DFT results

In3MnSr in Pm-3m by SevenNet-l3i5 (machine-learned potential) → θD from the mean sound velocity 122.2 K
C10H6As4O4 in Fmmm, biaxially strained by +2.4% in the (001) plane, cell otherwise fixed by r2SCAN+D3(BJ) → mean nearest-neighbour distance 1.272 Å, shortest H–X distance (X in the first shell) 0.973 Å, longest H bond length in the first coordination shell 1.076 Å
CrRu2 in C2/m, biaxially strained by -1.2% in the (001) plane by PET-OMat-S (machine-learned potential) → E(ε) − E(0) 5.884 meV atom⁻¹, half-trace of the in-plane stress tensor (compression negative) -6.109 GPa
BiSbSe2Te in P3m1, constrained to the InSbSe2Te lattice by GW (G0W0@r2SCAN) → calculated Eg (direct) 0.702 eV; vs measured: unstrained BiSbSe2Te (alloy, R-3m): band gap = 0.16 eV (300 K, onset of infrared transmittance)
Ni3O7Zn in R-3, biaxially strained by -1% in the (0001) plane by PET-MAD-S 1.6 (machine-learned potential) → volume 9.9 A^3/atom
NbO6Si2 in P-31m by MACE-MPA-0 (machine-learned potential) → bulk elastic modulus 246 GPa
AuHfMnRh in F-43m by DFT-PBEsol → lowest Γ-point phonon frequency excluding acoustic modes (imaginary reported as negative) 86.31 1/cm
Ba5OP2Se in P4/mmm by hybrid DFT (HSE06) → calculated Eg (direct) 1.296 eV, G_VRH 23.65 GPa, modulus of elasticity (Hill average) 59.41 GPa, elastic stiffness c11 84.79 GPa, elastic stiffness c12 17.75 GPa, elastic stiffness c13 21.04 GPa
As2CsSe7V in C2 by OFR2 (remark: doubtful: it includes the strain energy of another functional's geometry) → enthalpy of formation -0.39 eV/atom
Au5FeMnPt in Pmm2 by hybrid DFT (HSE06) → net magnetic moment μ 1.02 μB/atom
C7H7NO3Se in P-1 by HSE06+D3 → calculated E_gap 2.95 eV
CdHg2S5Zn2 in C2221 by DFT-PBEsol → reciprocal of the direction-averaged inverse hole effective mass 0.196 mₑ
SSeW in P-6m2, biaxially strained by -0.5% in the (0001) plane by r2SCAN+D3(BJ) → electron effective mass 0.42 mₑ
Cu2PbTe3 in Imm2 by PET-OMat-S (machine-learned potential) → enthalpy of formation -0.11 eV/atom
C6H18Cr2N12 in R-3, under 1 GPa pressure by rVV10 → volume 9.7 A^3/atom
Al3Ga3Ir2Rh4 in Pmmm by HSE12 → volume 13.3 A^3/atom
Yb2PdPtSb2 in P-4m2 by DFT (r2SCAN) (remark: doubtful: the average over energy may be far from the value at the Fermi level itself, and can even change the other way) → average DOS within approximately ±0.2 eV of the Fermi level 5.654 states/eV per atom
F5SrY in C2/c by DFT (r2SCAN) → a-axis lattice constant 4.288 Å, b 15.66 Å, lattice constant c 5.673 Å, density 4.741 g/cm^3, mean nearest-neighbour distance 2.296 Å, lattice angle β of the conventional cell 93.12 deg
Cu4MnS5 in I-4, biaxially strained by +1% in the (001) plane by MACE-MPA-0 (machine-learned potential) → volume 18.1 A^3/atom
Ba3Pd8Pt in R-3m, constrained to the Ca3PtPd8 lattice by DFT (r2SCAN) → average DOS within approximately ±0.4 eV of the Fermi level 0.551 states/eV per atom, G_VRH 46.94 GPa, modulus of elasticity (Hill average) 128.7 GPa, elastic stiffness c11 230.3 GPa, elastic stiffness c12 143.6 GPa, elastic stiffness c13 127.0 GPa
AsBa4Br2Sb in I-4m2 by DFT (r2SCAN) → density 4.633 g/cm^3, mean nearest-neighbour distance 3.329 Å, a-axis lattice constant 6.810 Å, lattice constant c 14.00 Å, average distance from the Ba site to its 6 nearest neighbors 3.441 Å
C6H6N4O2 in P-1, biaxially strained by +3% in the (001) plane by rVV10 → E(ε) − E(0) 1.539 meV atom⁻¹, half-trace of the in-plane stress tensor (compression negative) 0.870 GPa
CuHfLiSn4Zr in Pmm2 by MACE-MPA-0 (machine-learned potential) → bulk elastic modulus 92 GPa
niobium trisulfide in Cmcm by rVV10 → enthalpy of formation -0.92 eV/atom